Calculated properties

DFT (r2SCAN) run on Li3MgZn [Cmcm], (151) surface finished: work function = 3.60 eV
the RPA on two polymorphs (on r2SCAN's orbitals) run on AgScS₂ [R3m] finished: random-phase approximation (RPA) energy referenced to the alternative crystal structure = -2 meV per atom
r2SCAN, for the best-conducting or the mean polarisation run on Sc₃IrZn₂ [Cmmm] (remark: above a zero of ε1 at 2.13 eV that is too damped to count) finished: lowest plasmon energy ħω_p (highest-conductivity or averaged polarization) = 13.47 eV
r2SCAN+rVV10 run on Zn2Si2AsP3 [C2] finished: cell volume per atom = 19.4 Å³/atom
DFT-PBEsol run on Sc3GeS2 [Immm] finished: bulk elastic modulus = 97 GPa
DFT (r2SCAN) run on ScPdIn [P6̄2m] finished: London penetration depth λ_L in the clean limit = 71 nm, ξ_clean (r²SCAN, incl. spin-orbit coupling correction, if any) = 803 nm, λ⟨ω²⟩ (r2SCAN, with any SOC correction) = 113 meV², logarithmic average phonon frequency ω_log in r2SCAN, including any spin-orbit correction = 11.9 meV
r2SCAN0 run on MgGaF₅ [C2/c] finished: net magnetization = 0.00 μ_B/atom
DFT (r2SCAN) run on half-Heusler FeTiTe finished: cell volume per atom = 16.6 Å³/atom
DFT (r2SCAN) run on TiO₂-II finished: shear modulus = 94 GPa, Young's modulus (Y) = 248 GPa; vs measured: TiO2 (phase not stated): Young's modulus 290 GPa (ceramic); TiO2 (rutile, P42/mnm): shear modulus 111 GPa
DFT (r2SCAN) run on Nd₃Mg₃AgCd₂ [P6̄2m] (remark: 4f levels left out) finished: calculated band-gap energy = 0.00 eV
DFT (r2SCAN) run on NpRh8 [I4/mmm] finished: E_f = -0.19 eV atom⁻¹
r2SCAN+rVV10 run on Ba₂VBr₆ [P2₁/c] finished: E_f = -2.12 eV atom⁻¹
DFT (r2SCAN) run on LaCoO₃ [R3̄c] finished: cell volume per atom = 11.0 Å³/atom; vs measured: LaCoO3 (Pm-3m): volume 11.15 Å³/atom (diffraction)
DFT (r2SCAN) run on ScZr₆N₈ [Fm3̄m] finished: shear modulus = 170 GPa, Young's modulus (Y) = 412 GPa
HSE06 with spin-orbit coupling where it matters, over all directions run on Bi₂GeO₅ [Cmc2₁] finished: m_e* = 0.56 mₑ
DFT-PBEsol run on Ti₂NbSb [P4/mmm] finished: crystallographic density D_x = 7.33 g/cm^3, E_compound − E_competing phases = 10 meV per atom, DOS(E_F) = 0.78 per eV per atom
hybrid DFT (HSE06) run on TiV₂O₄ [Fd3̄m] finished: calculated band-gap energy = 1.97 eV
DFT (r2SCAN) run on Hf₃SnN [Cmcm] finished: shear modulus = 59 GPa, Young's modulus (Y) = 158 GPa
Boltzmann equation in the hybrid HSE06 run on double perovskite Sm₂CoMnO₆ (remark: without scattering by spins) finished: ratio of largest to smallest principal lattice thermal conductivity at 300 K from the phonon Boltzmann equation at the HSE06 level = 1.32, smallest eigenvalue of κ_lat (HSE06, phonon BTE, T = 300 K) = 5.27 W/mK, directionally averaged HSE06 κ_L at 300 K = 5.99 W/mK
DFT (r2SCAN) run on pyrochlore Tb₂Sn₂O₇ finished: E_f = -2.86 eV atom⁻¹
r2SCAN+rVV10 run on Be₂GeSiN₄ [Pc] finished: net magnetization = 0.00 μ_B/atom
DFT (r2SCAN) run on Sr₂AgTaO₆ [P2₁/m] finished: cell volume per atom = 13.8 Å³/atom
r2SCAN+rVV10 run on NdPdCl [P3̄m1] finished: cell volume per atom = 26.1 Å³/atom
DFT (r2SCAN) run on NiV₂O₆ [P1̄] finished: crystallographic density D_x = 4.42 g/cm^3, E_compound − E_competing phases = -4 meV per atom, atomisation energy per atom = 5.69 eV atom⁻¹